Simulation summary

TiNbRu2Al4 in P-4m2
functional: LAK
theoretical band gap: 0.00 eV

ordered AlAs0.5P0.5 in R3m, superlattice period 2 + 2
functional: DFT-PBEsol
bulk modulus: 79 GPa

PdNiZn2 in Pmmm
functional: DFT-PBE
lattice parameter a: 2.829 Å
lattice parameter b: 3.324 Å
c: 5.650 Å
mass per unit volume: 9.248 g/cc
mean NN distance: 2.576 Å
mean interatomic distance between palladium and its 12 nearest neighbouring atoms: 2.709 Å

hafnium disulfide (HfS2), freestanding sheet, bilayer, 180° twist, S on top of S
functional: PBE+D3(BJ)
CBM depth below vacuum: 5.24 eV

α-titanium
functional: EAM (force field)
volume per atom: 17.7 Å3/atom
experiment: volume = 17.66 Å³/atom (diffraction)

Co2AgPd in P-6m2, superlattice period 1 + 1
functional: EAM (force field)
volume per atom: 13.7 Å3/atom

PtSSe, freestanding sheet, two monolayers in the same orientation, sulfur above platinum
functional: hybrid DFT (HSE06)
theoretical band gap: 1.42 eV

calcium hydride (CaH2) in Fm-3m
functional: DFT-PBE
enthalpy of formation: -0.55 eV per atom
experiment: CaH2 (orthorhombic, Pnma): formation enthalpy = -188.7 kJ/mol, or -0.6519 eV/atom (298 K)

ordered Cd0.75Zn0.25Te0.25S0.25Se0.5 in Pm, superlattice period 1 + 1
functional: DFT-PBEsol
remark: doubtful: the cells may differ in a second way, such as a distortion that only some of them made, so their differences needn't come from the stated change
mean NN distance: 2.504 Å

Co2NiPtGe2Si2 in Pmm2, 1 + 1 superlattice
functional: PET-OMat-S (machine-learned potential)
remark: doubtful
enthalpy of formation: -0.29 eV per atom

chalcopyrite cadmium germanium arsenide in I-42d
functional: DFT (r2SCAN)
volume per atom: 25.3 Å3/atom

CsLuScCAs in P4mm, superlattice period 2 + 2
functional: PET-OMAD-S (machine-learned potential)
volume per atom: 29.9 Å3/atom

2H-tungsten diselenide in P6_3/mmc
functional: DFT (LDA)
theoretical band gap: 0.82 eV
experiment: band gap = 1.21 eV (indirect, bulk)

FeCoNi in I4mm
functional: r²SCAN+rVV10
remark: doubtful: it includes the strain energy of another functional's geometry
enthalpy of formation: -0.03 eV per atom

Fe2CoPt3NiRh in Pmm2, superlattice period 1 + 1
functional: DFT-PBEsol
N(E) within ~0.4 eV of EF: 0.899 states/eV per atom
spin polarisation near the Fermi level: -25.26 %
max. atomic spin moment ms: 3.138 μB

PbBr2, sheet, two layers, parallel, Br over a deeper Br
functional: optB88-vdW
ionisation energy: 7.12 eV

ordered SrZr0.5Ti0.5O3 in P4/mmm, superlattice period 2 + 2
functional: DFT (r2SCAN)
volume per atom: 13.2 Å3/atom

Ga3PAsSb in Imm2
functional: DFT (r2SCAN)
mass per unit volume: 5.085 g/cc
mean NN distance: 2.462 Å
lattice parameter a: 4.068 Å
lattice parameter b: 4.069 Å
c: 17.23 Å
mean interatomic distance between gallium and its 4 nearest neighbouring atoms: 2.492 Å

face-centered cubic lead
functional: DFT (LDA)
remark: doubtful
N(E) within ~0.4 eV of EF: 0.530 states/eV per atom

AlB2P2As in I-4m2
functional: PW91
hole effective mass mh* harmonically averaged over directions: 0.287 mₑ

WCrN2 in P6_3/mmc
functional: MACE-MPA-0 (machine-learned potential)
enthalpy of formation: -0.38 eV per atom

HfSSe in C2/m
functional: r²SCAN+D3(BJ)
volume per atom: 23.8 Å3/atom

SnGe3Se2S2 in Pm, 1 + 1 superlattice
functional: DFT-PBEsol
mean interatomic distance between sulfur and its 6 nearest neighbouring atoms: 2.825 Å
mean interatomic distance between selenium and its 6 nearest neighbouring atoms: 2.820 Å

ordered SnS0.75SeTe0.25 in P3m1
functional: DFT (LDA)
N(E) within ~0.4 eV of EF: 0.167 states/eV per atom